{"compound": "Ge7Si3", "space_group": "R3m", "system": "+3% uniaxial strain along [0001]", "method": "PET-OMat-S (machine-learned potential)", "volume [Å³ per atom]": 23}
{"compound": "TaAs (tantalum arsenide)", "space_group": "I41md, No. 109", "method": "DFT-PBEsol", "density [g/cm³]": 12.44, "mean distance to the nearest neighbour [Å]": 2.597, "lattice constant a [Å]": 3.432, "lattice constant c [Å]": 11.60, "mean distance from the Ta site to its 6 nearest neighbours [Å]": 2.603, "measured": "a = 3.435, c = 11.641 Å (body-centred tetragonal NbAs type, literature crystal structure determination)"}
{"compound": "vacancy-ordered double perovskite cesium platinum iodide", "system": "+1.6% biaxial strain in the (111) plane", "method": "DFT-r2SCAN", "energy relative to the unstrained cell [meV/atom]": 1.429, "mean in-plane stress, positive in tension [GPa]": 0.309}
{"compound": "PtGe (platinum monogermanide)", "space_group": "R-3m, No. 166", "system": "on the lattice of SnGe", "method": "DFT-PBE", "density of states within about 0.2 eV of the Fermi level [states/eV per atom]": 1.351, "mean Fermi velocity [10⁵ m/s]": 2.545}
{"compound": "Y2GaN3", "space_group": "I4/mmm", "method": "DFT-PBE", "mean electron mass [electron masses]": 0.27}
{"compound": "Ag1 P3", "space_group": "Pm-3m, No. 221", "method": "PET-OMat-S (machine-learned potential)", "remark": "doubtful: the cell is unstable against strain in DFT", "elastic constant C11 [GPa]": 57.85, "elastic constant C12 [GPa]": 101.0, "elastic constant C44 [GPa]": -14.86}
{"compound": "BiVBr6", "system": "sheet", "method": "WC", "electron affinity [eV]": 5.7}
{"compound": "Se1 Te2 Zn3", "space_group": "Cmc21, No. 36", "method": "vdW-DF-cx", "remark": "doubtful: it includes the strain energy of another functional's geometry", "energy of formation [eV per atom]": -0.4}
{"compound": "FePt2Cu", "space_group": "Pmmm", "method": "DFT-PBEsol", "volume [Å³ per atom]": 13}
{"compound": "O6 Sc1 Sr2 Ta1", "space_group": "Amm2, No. 38", "system": "+1.8% shear strain between [001] and [100]", "method": "vdW-DF", "remark": "doubtful", "hole mass (harmonic mean over directions) [m_e]": 1.496}
{"compound": "Mn4GaP8", "space_group": "I41/a", "method": "DFT-PBE", "energy of formation [eV per atom]": -0.2}
{"compound": "CuPt-ordered Ga2PAs", "space_group": "R3m", "method": "B3LYP", "theoretical smallest direct gap [eV]": 2.151, "measured": "GaP0.5As0.5 (alloy, F-43m): smallest direct gap 2.04 eV (polycrystal, 1e+17 carriers per cm³, 300 K, electroreflectance)"}
{"compound": "SiC", "space_group": "Amm2", "system": "+3% biaxial strain in the (001) plane, other dimensions held", "method": "DFT (LDA)", "theoretical smallest direct gap [eV]": 0.363, "measured": "unstrained SiC (3C, F-43m): smallest direct gap 6.0 eV (298 K)"}
{"compound": "Lu1 Re6 Sn6", "space_group": "P6/mmm, No. 191", "system": "+2.4% biaxial strain in the (0001) plane", "method": "DFT-PBEsol", "density of states within about 0.4 eV of the Fermi level [states/eV per atom]": 0.932, "mean in-plane stress, positive in tension [GPa]": 7.397}
{"compound": "La2O3", "space_group": "Pnma", "method": "MACE-MPA-0 (machine-learned potential)", "energy relative to the Ia-3 structure [meV/atom]": 103.7}
{"compound": "Al1 N3 Sc1 Y1", "space_group": "P3m1, No. 156", "method": "DFT-r2SCAN", "bulk modulus [GPa]": 205}